We ran LAK on Br2Ti (space group P-3m1) and found that its calculated least direct gap is 1.31 eV. When BaFe12O19 (space group P63/mmc) is calculated with r2SCAN+D4, the lattice constant a is 5.862 Å and the lattice constant c is 23.091 Å. In experiments on it, a = 5.9, c = 23.2 Å (magnetoplumbite, M, 298 K). When Mn3S12Sb4Sm2 (space group C2/m) is calculated with PBE0 (remark: 4f moments left out), the spin moment of Mn is 4.36 μB. When Cs2MgSn3Se8 (space group P212121) (on the r2SCAN+rVV10 structure) is calculated with PBE0, the calculated band gap is 2.81 eV. Measurements on it find a band gap of 1.92 eV (orthorhombic). We ran PBE+D3 on cubic AsB and found that its lattice constant a is 4.764 Å. In the lab, it shows a = 4.78 Å (powder X-ray diffraction). When B4Mn (space group P21/c) is calculated with revPBE+D3, the elastic constant C33 is 571 GPa, the elastic constant C44 is 257 GPa and the elastic constant C66 is 256 GPa. When Ag2Y (space group I4/mmm) is calculated with GGA-PBEsol, the lattice constant a is 3.674 Å and the lattice constant c is 9.115 Å. In experiments on it, a = 3.701, c = 9.201 Å (MoSi2 type). We ran r2SCAN+D4 on bcc Ta and found that its lattice constant a is 3.301 Å. Measurements on Ta (Im-3m) find a = 3.3 Å (bcc, bulk). We ran r2SCAN0 on LuPd3 (space group Pm-3m) and found that its lattice constant a is 4.041 Å. In the lab, it shows a = 4.036 Å (diffraction). When rock-salt RbCl (space group Fm-3m) is calculated with DFT-LDA, the highest phonon at Γ with LO-TO splitting is 183 cm⁻¹ and the LO phonon at Γ is 183 cm⁻¹. As measured, it has a zone-centre LO phonon of 173 cm⁻¹ (NaCl structure, 80 K, inelastic neutron scattering). When ferruccite (BF4Na) (space group Cmcm) is calculated with DFT-LDA, the calculated band gap is 8.17 eV. When MgZn2-type Fe2Sc is calculated with revPBE, the lattice constant a is 4.962 Å and the lattice constant c is 8.129 Å. In experiments on it, a = 4.954, c = 8.104 Å (powder, energy-dispersive XRD at zero pressure). When chalcopyrite AgInS2 (space group I-42d) is calculated with B3LYP, the formation energy is -0.61 eV/atom. We ran r2SCAN+rVV10 with independent particles and HSE06's gap on B1 ClK (on the r2SCAN+rVV10 structure) and found that its electronic permittivity is 2.39. Experimentally, it has an electronic permittivity of 2.1 (table mostly at 300 K). We ran r2SCAN meta-GGA on jeppeite (K2O13Ti6) and found that its formation energy is -3.20 eV/atom. When ThMn12-type Be12Ti is calculated with r2SCAN meta-GGA, the lattice constant a is 7.320 Å and the lattice constant c is 4.157 Å. Experimentally, Be12Ti (I4/mmm) has a = 7.35 Å (Mn12Th type).